SnZrO4 (I-4m2), +2.4% biaxial strain in the (001) plane, other dimensions held by PET-OMat-S (machine-learned potential) (remark: without LO-TO splitting) => highest phonon wavenumber at q = 0 (without LO–TO splitting) 603 cm-1
rhombohedral LaGaO3 (R-3c), +3.6% biaxial strain in the (0001) plane by DFT (r2SCAN) (remark: without LO-TO splitting) => highest phonon wavenumber at q = 0 (without LO–TO splitting) 647 cm-1
Sr3Ba3As2PBr3 (Cm) by DFT (r2SCAN) (remark: without LO-TO splitting) => highest phonon wavenumber at q = 0 (without LO–TO splitting) 219 cm-1
AuPd2Zn (P4/mmm) by hybrid DFT (HSE06) (remark: doubtful: it relaxed to a cell whose proportions differ from the given one's by over 8%; without LO-TO splitting) => highest phonon wavenumber at q = 0 (without LO–TO splitting) 204 cm-1
ScIrGa2 (Cmcm), at 6 GPa by DFT-PBEsol (remark: without LO-TO splitting) => highest phonon wavenumber at q = 0 (without LO–TO splitting) 255 cm-1
Cu2PtTi (P4/mmm) by PET-OMat-S (machine-learned potential) (remark: without LO-TO splitting) => highest phonon wavenumber at q = 0 (without LO–TO splitting) 216 cm-1
HfBa2S2Se2 (I4/mmm), +2.4% biaxial strain in the (001) plane by rVV10+SOC (remark: without LO-TO splitting) => highest phonon wavenumber at q = 0 (without LO–TO splitting) 291 cm-1
In2EuO4I (P4/mmm) by DFT (r2SCAN) (remark: without LO-TO splitting) => highest phonon wavenumber at q = 0 (without LO–TO splitting) 558 cm-1
RbK2PS4 (I-42m) by DFT-PBEsol (remark: without LO-TO splitting) => highest phonon wavenumber at q = 0 (without LO–TO splitting) 527 cm-1
CoNbGe (P4/nmm) by DFT-PBEsol (remark: without LO-TO splitting) => highest phonon wavenumber at q = 0 (without LO–TO splitting) 321 cm-1
ordered HfTaSi0.25Ge0.75 (Amm2) by MACE-MPA-0 (machine-learned potential) (remark: without LO-TO splitting) => highest phonon wavenumber at q = 0 (without LO–TO splitting) 331 cm-1
r-boron nitride by r2SCAN+rVV10 (remark: without LO-TO splitting) => highest phonon wavenumber at q = 0 (without LO–TO splitting) 1364 cm-1 [experiment: highest zone-centre phonon = 1366 cm⁻¹ (rhombohedral, ABC stacking, powder, Raman spectroscopy)]
Sn2PbZnP3Sb (P1), +1% biaxial strain in the (100) plane by GAM (remark: without LO-TO splitting) => highest phonon wavenumber at q = 0 (without LO–TO splitting) 309 cm-1
ordered Cd0.8Hg0.2S0.4Se0.6 (R3m) by hybrid DFT (HSE06) (remark: without LO-TO splitting) => highest phonon wavenumber at q = 0 (without LO–TO splitting) 287 cm-1
ZnSiSO2 (Pmc21), at 4 GPa by rVV10 (remark: without LO-TO splitting) => highest phonon wavenumber at q = 0 (without LO–TO splitting) 747 cm-1
PbSn2Si (I-42d), +2% uniaxial strain along [110] by DFT-PBEsol (remark: without LO-TO splitting) => highest phonon wavenumber at q = 0 (without LO–TO splitting) 313 cm-1